Simulation summary

Q: What does r2SCAN+rVV10 give for Bi2Mg2Ra (P-3m1)?
A: The average volume per atom is 35.1 Å3/atom.

Task: estimate the GGA-PBE result for rocksalt AsSc (Fm-3m).
Answer: average volume per atom 20.6 Å3/atom
In experiments on AsSc (Fm-3m), the volume is 20.39 Å³/atom (diffraction).